First-principles data

rhombohedral CHf$_{2}$Pb$_{2}$ [R$\bar{3}$m] by LDA → volume 19.9 Å³/atom
monoclinic HgPb$_{5}$Se$_{6}$ [C2/m], +1.5% isotropic strain within the (001) plane by HSE06 → volume 28.8 Å³/atom
trigonal Ba$_{3}$FeO$_{9}$Sn$_{2}$ [P$\bar{3}$m1], ε_[11$\bar{2}$0] = -0.8%, uniaxial by optPBE-vdW → volume 14.0 Å³/atom
rhombohedral CdHg$_{2}$Se$_{5}$Zn$_{2}$ [R3m], ordered R3m structure with 25% unlike-atom pairs by PBEsol → volume 26.1 Å³/atom
CsNa2Bi [Fm-3m] by PBEsol → volume 33.5 Å³/atom
monoclinic Cr$_{2}$O$_{5}$Sr [P2$_{1}$/m] by CHGNet 0.3.0 (machine-learned potential) → volume 14.0 Å³/atom
trigonal MoN$_{4}$Ta$_{2}$W [P3m1], P = 8 GPa by r2SCAN → volume 10.2 Å³/atom
rhombohedral CrCsTe$_{2}$ [R3m], P = 1 GPa by PBEsol → volume 30.3 Å³/atom
cubic MgPdZnZr [F$\bar{4}$3m] by HSE06 → volume 17.4 Å³/atom
orthorhombic Al$_{3}$InP$_{3}$Sb [Pmm2], ε_[001] = -1%, uniaxial by PBEsol → volume 23.6 Å³/atom
eta-AuSn$_{4}$ [Ccce] by LDA → volume 24.6 Å³/atom [experimental value: AuSn4 (Aea2): volume = 24.84 Å³/atom (diffraction)]
Cd3MnS3Se [Amm2] by MACE-MPA-0 (machine-learned potential) → volume 26.1 Å³/atom
Pb2Zn3S2Se3 [Imm2] by PBEsol → volume 26.1 Å³/atom
tetragonal MoSi$_{4}$W [P4/nmm], +1% isotropic strain within the (001) plane by PBEsol → volume 13.6 Å³/atom
orthorhombic Ge$_{2}$Hf$_{2}$Pd$_{4}$Si$_{2}$Zr [Immm] by PET-OMat-S (machine-learned potential) → volume 16.6 Å³/atom
cubic FeS$_{4}$Ti$_{2}$ [F$\bar{4}$3m], +1.5% isotropic strain within the (111) plane by PBEsol → volume 17.4 Å³/atom
orthorhombic AlCuRu [Imma], ε_[001] = +0.5%, uniaxial by PBEsol → volume 12.8 Å³/atom
tetragonal Ge$_{2}$W [I4/mmm], +1.2% isotropic strain within the (001) plane by optB88-vdW → volume 16.2 Å³/atom
orthorhombic Ag$_{3}$PSe$_{4}$ [Pmn2$_{1}$], +0.8% isotropic strain within the (100) plane by r2SCAN → volume 24.5 Å³/atom
tetragonal AlCu$_{2}$GaY [I4mm], P = 20 GPa by SevenNet-l3i5 (machine-learned potential) → volume 14.7 Å³/atom
Mo4SSe6Te [Cm] by r2SCAN+D3(BJ) → volume 20.8 Å³/atom
orthorhombic Hf$_{2}$N$_{4}$VZr [Pmmm] by PBEsol (remark: doubtful: the run may have ended in a false, metastable or unconverged electronic or spin state) → volume 10.8 Å³/atom
trigonal Cd$_{2}$HgS$_{3}$ [P3m1] by PET-OMAD-S (machine-learned potential) → volume 24.9 Å³/atom
orthorhombic Rh$_{5}$Ta$_{3}$ [Cmmm], +2.4% isotropic strain within the (010) plane by r2SCAN → volume 15.6 Å³/atom
rhombohedral V$_{4}$W [R$\bar{3}$m] by r2SCAN → volume 13.8 Å³/atom
monoclinic C$_{4}$H$_{14}$F$_{2}$CoN$_{2}$O$_{6}$ [P2$_{1}$/c] by PET-OMat-S (machine-learned potential) → volume 9.2 Å³/atom
tetragonal H$_{5}$Na$_{2}$Sc [P4/mmm] by N12 → volume 15.5 Å³/atom
trigonal NbS$_{5}$TeW$_{2}$ [P3m1] by r2SCAN+D3(BJ) → volume 19.5 Å³/atom
cubic Ag$_{4}$MgSn [F$\bar{4}$3m] by PBEsol → volume 19.0 Å³/atom
cubic O$_{8}$TiZr$_{3}$ [P$\bar{4}$3m], P = 5 GPa by PBEsol → volume 10.5 Å³/atom
hexagonal CaHPZn [P6$_{3}$mc] by PBEsol → volume 16.2 Å³/atom
tetragonal Ba$_{2}$O$_{6}$SnTi [P4/mmm], space group Pmm2 prior to optimization by rigid-ion Morse (force field) → volume 13.4 Å³/atom